Calculated properties

- zinc-blende GaP (space group F-43m), +2% [110] uniaxial strain, lateral dimensions fixed: GGA-PBEsol (remark: without LO-TO splitting) highest phonon wavenumber at q = 0 (without LO–TO splitting) 352 cm⁻¹ [measured: unstrained GaP (F-43m): highest zone-centre phonon = 364.8 cm⁻¹ (far-infrared ellipsometry)]
- GaVC2 (space group P3m1), (0001) biaxial strain, ε = +2%: GGA-PBE E(ε) − E(0) 7.416 meV per atom, mean in-plane normal stress in the tension-positive convention 5.397 GPa
- Hf2SnGeO8 (space group C2/m): GGA-PBEsol (remark: doubtful) hole effective mass m_h* harmonically averaged over directions 1.759 m0
- BaO (space group P4/nmm): LDA (VWN) (remark: doubtful) hole effective mass m_h* harmonically averaged over directions 1.612 m0